Simulation summary

K8SeTe3 (Pm-3m, No. 221) by PET-OMAD-S (machine-learned potential) -> polycrystalline transverse sound velocity 1.698 km/s, Debye temperature derived from elastic moduli 161.9 K
GaInN2 (R-3m, No. 166), uniaxial strain ε = +2% along [0001] by DFT-PBEsol -> polycrystalline transverse sound velocity 3.361 km/s, Debye temperature derived from elastic moduli 501.2 K
Ti3InN4 (Pm-3m) by PET-OMAD-S (machine-learned potential) -> polycrystalline transverse sound velocity 4.624 km/s, Debye temperature derived from elastic moduli 706.4 K
rhombohedral Al4C3 (R-3m, No. 166), uniaxial strain ε = +0.8% along [0001] by DFT-PBEsol -> polycrystalline transverse sound velocity 6.181 km/s, Debye temperature derived from elastic moduli 900.5 K
CdS (P6_3/mmc, No. 194) by DFT-PBEsol -> polycrystalline transverse sound velocity 1.636 km/s, Debye temperature derived from elastic moduli 203.0 K [experimental value: CdS (P63mc): transverse speed of sound = 1.8 km/s (300 K); CdS (hexagonal, P63mc): Debye temperature = 215 K]
AlGaN2 (P4/mmm, No. 123), biaxially strained by -2.4% in the (001) plane by DFT-PBEsol -> polycrystalline transverse sound velocity 5.805 km/s, Debye temperature derived from elastic moduli 930.6 K
Al4Os3Ru (Im-3m, No. 229) by PET-OMAD-S (machine-learned potential) -> polycrystalline transverse sound velocity 2.989 km/s, Debye temperature derived from elastic moduli 418.8 K
GeSi3 (P3m1, No. 156), biaxially strained by -1% in the (0001) plane by DFT-PBEsol -> polycrystalline transverse sound velocity 4.307 km/s, Debye temperature derived from elastic moduli 521.5 K
Hf3NbC4 (Pm-3m) by DFT (LDA) -> polycrystalline transverse sound velocity 4.196 km/s, Debye temperature derived from elastic moduli 608.3 K
GeSn (P-3m1, No. 164) by DFT-PBEsol -> polycrystalline transverse sound velocity 1.947 km/s, Debye temperature derived from elastic moduli 212.1 K
B8ScY3 (P6/mmm, No. 191) by DFT-PBEsol -> polycrystalline transverse sound velocity 5.845 km/s, Debye temperature derived from elastic moduli 849.8 K
Cd2O6SnTi (R3, No. 146) by PET-OMAD-S (machine-learned potential) -> polycrystalline transverse sound velocity 2.568 km/s, Debye temperature derived from elastic moduli 372.3 K
LaYS2 (P4/mmm) by PET-OMAD-S (machine-learned potential) -> polycrystalline transverse sound velocity 2.498 km/s, Debye temperature derived from elastic moduli 295.7 K
AsB3N2 (I-4m2, No. 119), biaxially strained by -0.8% in the (001) plane by DFT-PBEsol -> polycrystalline transverse sound velocity 6.980 km/s, Debye temperature derived from elastic moduli 1143 K
Ag2AlInTe4 (I-4, No. 82) by PET-OMAD-S (machine-learned potential) -> polycrystalline transverse sound velocity 1.676 km/s, Debye temperature derived from elastic moduli 177.2 K
Mg4PbSi (P4/mmm) by DFT-PBEsol -> polycrystalline transverse sound velocity 2.833 km/s, Debye temperature derived from elastic moduli 325.5 K
Cs3H4K (Pm-3m, No. 221) by DFT-PBEsol -> polycrystalline transverse sound velocity 1.587 km/s, Debye temperature derived from elastic moduli 169.9 K
AlAsGa2P2 (I-4m2, No. 119) by DFT-PBEsol -> polycrystalline transverse sound velocity 3.441 km/s, Debye temperature derived from elastic moduli 412.1 K
CaGa (Cmcm) by DFT-PBEsol -> polycrystalline transverse sound velocity 2.740 km/s, Debye temperature derived from elastic moduli 309.7 K
MoO8Sr2W (I-4, No. 82) by PET-OMAD-S (machine-learned potential) -> polycrystalline transverse sound velocity 2.375 km/s, Debye temperature derived from elastic moduli 324.9 K
Br2CsK (P4/mmm, No. 123) by DFT-PBEsol -> polycrystalline transverse sound velocity 1.405 km/s, Debye temperature derived from elastic moduli 134.3 K
AsGa2N (P-4m2, No. 115) by PET-OMAD-S (machine-learned potential) -> polycrystalline transverse sound velocity 3.270 km/s, Debye temperature derived from elastic moduli 425.3 K
Ba4SeTe3 (Pm-3m, No. 221) by PET-OMAD-S (machine-learned potential) -> polycrystalline transverse sound velocity 1.797 km/s, Debye temperature derived from elastic moduli 173.7 K
C49-Si2Ti by DFT-PBEsol -> polycrystalline transverse sound velocity 5.308 km/s, Debye temperature derived from elastic moduli 723.5 K [experimental value: Si2Ti (Fddd): transverse speed of sound = 5.345 km/s (single crystal, Hill average of Nakamura's measured single-crystal elastic constants), Debye temperature = 727 K (single crystal, from elastic constants, Hill average of Nakamura's measured single-crystal elastic constants)]
wolframite InTaO4 (P2/c) by DFT-PBEsol -> polycrystalline transverse sound velocity 2.949 km/s, Debye temperature derived from elastic moduli 428.4 K
AlGaP2 (P-4m2, No. 115), biaxially strained by +2% in the (001) plane by DFT-PBEsol -> polycrystalline transverse sound velocity 3.896 km/s, Debye temperature derived from elastic moduli 469.1 K
Al3Ba2Ge3H3Sr (R3, No. 146) by PET-OMAD-S (machine-learned potential) -> polycrystalline transverse sound velocity 2.774 km/s, Debye temperature derived from elastic moduli 335.5 K
Ag3Ca (Pm-3m, No. 221) by PET-OMAD-S (machine-learned potential) -> polycrystalline transverse sound velocity 1.016 km/s, Debye temperature derived from elastic moduli 127.7 K
Al4Ni3Os (Im-3m, No. 229) by PET-OMAD-S (machine-learned potential) -> polycrystalline transverse sound velocity 3.264 km/s, Debye temperature derived from elastic moduli 470.5 K
BeZnSeTe (R3m), -1% biaxial strain in the (0001) plane by DFT-PBEsol -> polycrystalline transverse sound velocity 2.555 km/s, Debye temperature derived from elastic moduli 303.2 K
GaIn2N3 (Immm, No. 71) by DFT-PBEsol -> polycrystalline transverse sound velocity 3.668 km/s, Debye temperature derived from elastic moduli 536.2 K
InNaO2 (R-3m, No. 166), biaxially strained by +1.2% in the (0001) plane by DFT-PBEsol -> polycrystalline transverse sound velocity 3.173 km/s, Debye temperature derived from elastic moduli 450.4 K